DFT results

r²SCAN+U gives triclinic Li3V5O10 (#2) (remark: without LO-TO splitting) a top optical phonon of 740 cm⁻¹.
r²SCAN+rVV10 gives the orthorhombic Hg3In4S(010) surface (#65) a surface energy of 0.49 J/m².
r²SCAN+U gives orthorhombic Cs2CoSiO4 (#36) (remark: without LO-TO splitting) a top optical phonon of 967 cm⁻¹.
AMSET without the carriers' screening of phonons (r²SCAN's bands fitted to HSE06's, with spin-orbit coupling) predicts that orthorhombic AlSiCN (#31) (temperature: 600, bands: hse06, carriers: holes, doping: 19) has a mobility of holes at 600 K by AMSET of 38 cm²/(V s), a mobility of holes at 600 K by AMSET along the second-best axis of 24 cm²/(V s), a share of polar phonons in the pure crystal's scattering of holes at 600 K of 85 %, a rate at which polar phonons scatter holes in the pure crystal at 600 K of 56.1 per ps, a mobility with 10¹⁹ holes per cm³ at 600 K by AMSET of 21 cm²/(V s) and a conductivity with 10¹⁹ holes per cm³ at 600 K by AMSET of 34 S/cm.
r2SCAN gives hexagonal tungsten tetraboride (#194) a density of 9.13 g/cm³, an energy above competing phases of 8 meV/atom, a cohesive energy of 6.79 eV/atom and a states at Fermi level of 0.09 per eV per atom.
Boltzmann equation in r²SCAN gives cubic Ce3Pt3Bi4 (#220) a share of the lattice thermal conductivity that is tunnelling between modes at 300 K by the Boltzmann equation in r2SCAN of 14.53 % and a mean width of the phonons, as a share of their frequency, at 300 K by the Boltzmann equation in r2SCAN of 2.19 %.
Boltzmann equation in r²SCAN gives Zn2Al2O5 (R3m) a share of the lattice thermal conductivity that is tunnelling between modes at 300 K by the Boltzmann equation in r2SCAN of 2.75 %, a ratio of the best direction's lattice thermal conductivity to the worst's at 300 K by the Boltzmann equation in r2SCAN of 1.65, a lattice thermal conductivity in its worst direction at 300 K by the Boltzmann equation in r2SCAN of 11.00 W/(m K), a mean width of the phonons, as a share of their frequency, in r2SCAN at 300 K of 1.9 % and a mean lattice thermal conductivity in r2SCAN at 300 K of 15.76 W/(m K).
G0W0@r²SCAN (with r²SCAN's spin-orbit coupling added) predicts that Mg2GeSiN4 (I-4) has a calculated least direct gap by G0W0 with spin-orbit coupling of 5.51 eV and a calculated excess of the least direct gap over the band gap by G0W0 with spin-orbit coupling of 0.11 eV.
In experiments on Rh (Fm-3m), the bulk modulus is 282 GPa (298 K). r2SCAN gives Rh (Pm-3m) a bulk modulus of 204 GPa.
r²SCAN, without spin-orbit coupling, over all directions predicts that orthorhombic strontium metaplumbate (#62) has a mean electron mass of 0.60 electron masses.
r2SCAN gives luzonite-type InGa3N4 a volume of 12.3 Å³ per atom.
HSE06+D3 gives tetragonal silicon ditelluride (#122) a volume of 30.6 Å³ per atom.
r2SCAN predicts that triclinic Cu4W5O17 (#2) has a free path beyond which half of the heat is carried at 300 K by the Boltzmann equation in r2SCAN of 15.7 nm and a share of the heat-carrying phonons' scattering that is by four-phonon collisions at 300 K by the Boltzmann equation in r2SCAN of 16.3 %.
r²SCAN+rVV10 gives KTiPSe5 (C2/m) a net moment of 0.00 μB per atom.
When ZnTa2O6 (Pbcn) is measured, the volume is 11.32 Å³/atom (diffraction). r2SCAN gives trirutile zinc tantalate a volume of 11.5 Å³ per atom.
r²SCAN+rVV10 gives tetragonal beryllium diphosphide (#141) a bulk modulus of 100 GPa.